First-principles data

[SevenNet-0 (machine-learned potential)] Hf2ZrSiO8 (R3m): cell volume per atom = 10 Å3/atom
[PET-OMAD-S (machine-learned potential)] W4GaS8 (F-43m), -0.75% biaxial strain in the (001) plane: cell volume per atom = 17 Å3/atom
[Stillinger-Weber (force field)] trigonal ordered HgSe0.5Te0.5 (#156), on the lattice of Cd2SeTe: arithmetic mean of the Voigt and Reuss shear moduli = 16.01 GPa, Young's modulus (Voigt–Reuss–Hill average) = 43.12 GPa, elastic stiffness constant C11 = 68.96 GPa, elastic stiffness constant C12 = 37.25 GPa, elastic stiffness constant C13 = 33.81 GPa, elastic stiffness constant C33 = 73.39 GPa
[DFT-PBEsol] orthorhombic ordered In0.5Ga0.5As0.5P0.5 (#25) (remark: doubtful: it includes the strain energy of another functional's geometry): formation enthalpy = -0.2 eV atom⁻¹
[DFT (r2SCAN)] tetragonal RbAgO (#139), -0.5% biaxial strain in the (001) plane: lattice parameter a = 9.986 Å, cell length c = 5.822 Å, ρ = 4.790 g/cm³, mean nearest-neighbour distance = 2.302 Å, shortest O nearest-neighbour distance = 2.049 Å, distance from O to its farthest first-shell neighbor = 2.049 Å; vs experiment: unstrained RbAgO (I4/mmm): a = 10.025, c = 5.67 Å (diffraction)
[DFT (LDA)] AlTaSe4 (P-6m2) (remark: doubtful: it includes the strain energy of another functional's geometry): formation enthalpy = -0.6 eV atom⁻¹
[SevenNet-0 (machine-learned potential)] rhombohedral RuCoNi2Si8 (#160): arithmetic mean of the Voigt and Reuss shear moduli = 15.13 GPa, Young's modulus (Voigt–Reuss–Hill average) = 44.00 GPa, elastic stiffness constant C11 = 177.6 GPa, elastic stiffness constant C12 = 145.4 GPa, elastic stiffness constant C13 = 148.2 GPa, elastic stiffness constant C33 = 200.7 GPa
[PBE+U] orthorhombic Rb3VSi2O7 (#63): maximum site-projected spin moment = 1.890 μ_B
[LAK] orthorhombic CoPd2Si6 (#71): total DOS at the Fermi energy = 0.142 states/eV per atom
[DFT-PBE] LaLuO3 (P3m1): calculated E_g = 4.2 eV; vs experiment: LaLuO3 (Pnma): optical gap = 5.6 eV (at an unstated temperature, on a single crystal)
[DFT-PBE] tetragonal Ba2TaSnO6 (#123), +3.6% biaxial strain in the (001) plane: DOS near E_F (about ±0.2 eV) = 0.102 states/eV per atom
[DFT (LDA)] monoclinic ordered Cd0.25Zn0.75S0.75Se0.25 (#8), +1.6% biaxial strain in the (001) plane: electron band mass = 0.11 mₑ
[DFT (LDA)] monoclinic LaScInBiO6 (#6): hole eff. mass (directional harmonic avg.) = 1.978 mₑ
[DFT (r2SCAN)] tetragonal PbSrTa2O6 (#123), -0.75% biaxial strain in the (110) plane: lattice parameter a = 4.039 Å, cell length c = 8.048 Å, ρ = 9.519 g/cm³, mean nearest-neighbour distance = 2.172 Å, shortest O nearest-neighbour distance = 1.993 Å, distance from O to its farthest first-shell neighbor = 2.031 Å
[PET-OMat-S (machine-learned potential)] rhombohedral TiNbCAs (#160): cell volume per atom = 14 Å3/atom
[hybrid DFT (HSE06)] cubic perovskite CaTiO3: calculated minimum direct band gap = 3.754 eV; vs experiment: CaTiO3 (orthorhombic perovskite, Pnma): smallest direct gap = 3.5 eV (Gamma-Gamma, approximate)
[DFT (LDA)] V2SSe3 (P3m1), on the lattice of W2SSe3: calculated E_g = 0.0 eV
[PET-OMat-S (machine-learned potential)] InAu3O2 (Pmma), +0.75% uniaxial strain along [001]: strain energy E_s = 0.090 meV/atom, stress along the uniaxial loading direction (positive for tension) = 0.202 GPa
[vdW-DF-C09] orthorhombic GaSBr (#59) (remark: doubtful): hole eff. mass (directional harmonic avg.) = 0.665 mₑ
[DFT (r2SCAN)] orthorhombic Co3Au3Al2 (#69): DOS near E_F (about ±0.2 eV) = 0.446 states/eV per atom, spin polarization around the Fermi energy = -14.34 %, maximum site-projected spin moment = 1.622 μ_B
[PET-OMat-S (machine-learned potential)] orthorhombic Cu5NiSn2 (#38), at 5 GPa: cell volume per atom = 14 Å3/atom
[PBE+rVV10L] Bi2Te2Se, sheet, +0.75% biaxial strain in its plane: hole eff. mass (directional harmonic avg.) = 0.605 mₑ, strain energy E_s = 0.796 meV/atom, mean in-plane stress (σ_xx + σ_yy)/2 (negative in compression) = 0.551 N/m
[DFT-PBEsol] tetragonal FeCo2Ni (#123), on the lattice of FePt2Ni: magnetic moment per atom = 1.7 Bohr magnetons per atom
[SevenNet-0 (machine-learned potential)] PtPb2 (P31m): elastic stiffness constant C44 = 5.00 GPa, frequency of the highest optical mode at Γ in the computed cell = 117.7 cm⁻¹, VRH Poisson's ratio = 0.386, polycrystalline longitudinal sound velocity = 1.855 km s⁻¹, v_t (polycrystal) = 0.799 km s⁻¹, Θ_D (elastic) = 89.23 K
[DFT-PBE] trigonal Ag2AuI3 (#164) (remark: doubtful): DOS near E_F (about ±0.2 eV) = 0.202 states/eV per atom
[MEAM (force field)] monoclinic Fe5Co2Ni3 (#10), -1% uniaxial strain along [010]: strain energy E_s = 0.784 meV/atom, stress along the uniaxial loading direction (positive for tension) = -2.242 GPa
[HSE06@PBE] orthorhombic LiAgCl2 (#31): calculated minimum direct band gap = 3.857 eV
[hybrid DFT (HSE06)] hexagonal SiC (#187), +2% uniaxial strain along [1-100]: calculated E_g = 2.4 eV; vs experiment: unstrained SiC (6H, P63mc): band gap = 3.02 eV (indirect)
[RPBE] GeS, sheet, +0.75% biaxial strain in its plane: CBM depth below vacuum = 3.1 eV
[SevenNet-0 (machine-learned potential)] tetragonal Fe6GaSn (#123): lowest zone-centre optic mode frequency (negative when imaginary) = 68.63 cm⁻¹
[GW (G0W0 from PBE)] trigonal CdZn2SSe2 (#156), at 1 GPa: calculated E_g = 2.0 eV
[PET-OMat-S+D3(BJ) (machine-learned potential)] YScO3 (P63/mmc), -1.5% biaxial strain in the (0001) plane: cell volume per atom = 13 Å3/atom